Task: estimate the HSE06 result for Mn2CoGe (#216) (at 4 gigapascals) (remark: doubtful: the run may have ended in a false, metastable or unconverged electronic or spin state).
Answer: magnetization M 2.25 μB per atom
Measurements on Mn2CoGe (F-43m) at ambient pressure find a saturation moment per atom of 0.7475 μB (polycrystal, 5 K, SQUID).

Q: What does HSE06 give for PdNiF6 (#148) (90° spiral spin structure)?
A: The magnetization M is 0.00 μB per atom.
When PdNiF6 (LiSbF6 type, R-3) is measured, the saturation moment per atom is 0.177 μB (4.2 K, magnetization vs 1/H).

Task: estimate the r2SCAN+SOC result for Ni3Cd (I4/mmm) (on the lattice of Ni3Ga).
Answer: magnetization M 0.32 μB per atom

Q: What does BLYP give for Cr7Ga (I4/mmm) (remark: doubtful)?
A: The magnetization M is 0.30 μB per atom.

Q: What does optPBE-vdW give for Co3AuNi4 (#8)?
A: The magnetization M is 0.92 μB per atom.

Task: estimate the PBEsol+SOC result for SrMnAs (#129) (at 4.5 gigapascals).
Answer: magnetization M 0.65 μB per atom

Task: estimate the r²SCAN result for B2 cobalt monosilicide (-4.5% biaxial strain parallel to (001), zero out-of-plane strain).
Answer: magnetization M 0.33 μB per atom

Task: estimate the GGA-PBEsol result for Ti4Co3 (#148).
Answer: magnetization M 0.18 μB per atom